{"formula": "Ag1 Pb3", "sg": "Pm3̄m", "xc": "GGA-PBE", "cell volume per atom [Å³/atom]": 28.4}
{"formula": "C40 VSi2", "sg": "P6422", "experiment": "volume 12.82 Å³/atom (diffraction)", "xc": "r²SCAN", "cell volume per atom [Å³/atom]": 12.5}
{"formula": "In2 O7 Si2", "sg": "Fd3̄m", "case": "at 6 GPa", "xc": "r²SCAN", "conduction-band effective mass [m_0]": 0.31}
{"formula": "SiO2", "sg": "C2/c", "experiment": "volume 17.22 Å³/atom (diffraction)", "xc": "DFT-LDA", "cell volume per atom [Å³/atom]": 12.8}
{"formula": "Ir5 Th1", "sg": "P6/mmm", "experiment": "volume 17.48 Å³/atom (diffraction)", "xc": "PET-OMat-S (machine-learned potential)", "cell volume per atom [Å³/atom]": 17.9}
{"formula": "Al1 In1 N2", "sg": "P3m1", "xc": "PET-OMat-S (machine-learned potential)", "cell volume per atom [Å³/atom]": 13.2}
{"formula": "Pt2 S3 Se1", "sg": "P3m1", "case": "on the lattice of Zr2S3Se", "xc": "HSEsol", "computed electronic band gap [eV]": 1.13}
{"formula": "MgCd2Mn3Te6", "sg": "P4/mmm", "xc": "SCAN", "remark": "doubtful: it includes the strain energy of another functional's geometry", "enthalpy of formation [eV atom⁻¹]": -0.43}
{"formula": "Hg1 S3 Te3 Zn5", "sg": "P3m1", "xc": "PET-MAD-S 1.6 (machine-learned potential)", "remark": "without LO-TO splitting", "highest-frequency Γ mode without LO–TO splitting [cm^-1]": 321}
{"formula": "Ge1 N4 Sn2", "sg": "Pm", "case": "at 6 GPa", "xc": "r²SCAN", "remark": "doubtful", "directional harmonic mean hole mass ⟨1/mh*⟩⁻¹ [m_0]": 1.752}
{"formula": "Fe1 Ge1 Si1", "sg": "Ima2", "case": "+1.8% shear strain between [001] and [100]", "xc": "GGA-PBEsol", "magnetic moment [μ_B/atom]": 0.36}
{"formula": "tetragonal CaTiO₃ perovskite", "experiment": "CaTiO3 (perovskite, Pnma): band gap 3.49 eV (commercial sample)", "xc": "PBE+U", "computed electronic band gap [eV]": 2.85}
{"formula": "HfZrN2", "sg": "C2/m", "xc": "MACE-MPA-0 (machine-learned potential)", "cell volume per atom [Å³/atom]": 11.9}
{"formula": "Hf1 S2", "sg": "Fd3̄m", "xc": "HSE", "computed Eg (direct) [eV]": 1.251}
{"formula": "Co1 Ni2 O6 Te1", "sg": "R3", "case": "+1.5% shear strain between [11-20] and [0001]", "xc": "GGA-PBE", "remark": "doubtful", "strain-induced change in total energy [meV atom⁻¹]": 0.440}
{"formula": "Al1 B2 N3", "sg": "Fmm2", "xc": "r²SCAN+rVV10", "cell volume per atom [Å³/atom]": 10.0}
{"formula": "Nb2 Si8 Ta1 Zr1", "sg": "C222", "xc": "PET-OMat-S (machine-learned potential)", "remark": "without LO-TO splitting", "highest-frequency Γ mode without LO–TO splitting [cm^-1]": 411}
{"formula": "inverse Heusler Mn₂CoAl", "sg": "F4̄3m", "case": "on the lattice of Mn2CoSi", "xc": "GGA-PBE", "remark": "doubtful", "computed electronic band gap [eV]": 0.00}
{"formula": "Hg2 Se1 Te1", "sg": "R3m", "case": "+1% uniaxial strain along [0001]", "xc": "GGA-PBE", "a [angstrom]": 4.558, "unit-cell edge length c [angstrom]": 22.57, "mass density [g/cm3]": 7.454, "average nearest-neighbor distance ⟨dNN⟩ [angstrom]": 2.759, "d_min(Se–first shell) [angstrom]": 2.712, "longest Se–neighbour distance in the first coordination sphere [angstrom]": 2.769}
{"formula": "O3 Si1 Zn1", "sg": "R32", "case": "+3.6% uniaxial strain along [0001]", "xc": "GW (G0W0 from PBE)", "computed Eg (direct) [eV]": 5.212}
{"formula": "C4 Ti3 V3", "sg": "P3m1", "xc": "DFT-LDA", "a [angstrom]": 2.962, "unit-cell edge length c [angstrom]": 14.22, "mass density [g/cm3]": 5.296, "average nearest-neighbor distance ⟨dNN⟩ [angstrom]": 2.019}
{"formula": "Hf1 Si4 W1 Zr2", "sg": "Pm", "xc": "revTPSS", "computed electronic band gap [eV]": 0.00}
{"formula": "C6 Pb1 Si5", "sg": "P3m1", "xc": "PET-MAD-S 1.6 (machine-learned potential)", "c44 [GPa]": 110.7}
{"formula": "Nb3 O8 W1", "sg": "P2/m", "case": "-3% uniaxial strain along [010], other dimensions held", "xc": "GGA-PBEsol", "average nearest-neighbor distance ⟨dNN⟩ [angstrom]": 1.977, "d_min(O–first shell) [angstrom]": 1.946, "longest O–neighbour distance in the first coordination sphere [angstrom]": 2.058}